DFT results

hexagonal LiHf3B8 (P6/mmm, #191) / DFT-r2SCAN / formation energy per atom: -0.81 eV atom⁻¹
monoclinic ThVO4Cl (C2/m, #12) / r2SCAN+rVV10 / formation energy per atom: -3.16 eV atom⁻¹
RbTlCdSe3 (C2/c) / r2SCAN+rVV10 / formation energy per atom: -0.78 eV atom⁻¹
cubic ordered Ta0.5Nb0.5 (Pm-3m, #221) / DFT-r2SCAN / formation energy per atom: 0.01 eV atom⁻¹
tetragonal Nb3Pb4BiTe2 (P4/mmm, #123) / r2SCAN+rVV10 / formation energy per atom: -0.16 eV atom⁻¹
AgNbO3 (Pmc21) / MS2 / formation energy per atom: -1.88 eV atom⁻¹
rhombohedral barium selenite (BaSeO3) (R3m, #160) / DFT-r2SCAN / formation energy per atom: -1.98 eV atom⁻¹ [expt.: BaSeO3 (P21/m): formation enthalpy -1041 kJ/mol]
rhombohedral CoRh3O6 (R3, #146) / DFT-r2SCAN / formation energy per atom: -0.98 eV atom⁻¹
orthorhombic Be2PH (Cmcm, #63) / HSEsol / formation energy per atom: -0.21 eV atom⁻¹
Sr2CeO4 (Pnma) / DFT-r2SCAN / formation energy per atom: -3.22 eV atom⁻¹
trigonal K3NaSr3Mn12Ga4As14Te2 (P-3m1, #164) / DFT-r2SCAN / formation energy per atom: -0.69 eV atom⁻¹
Sc7B10S2 (P-6m2) / DFT-r2SCAN / formation energy per atom: -1.10 eV atom⁻¹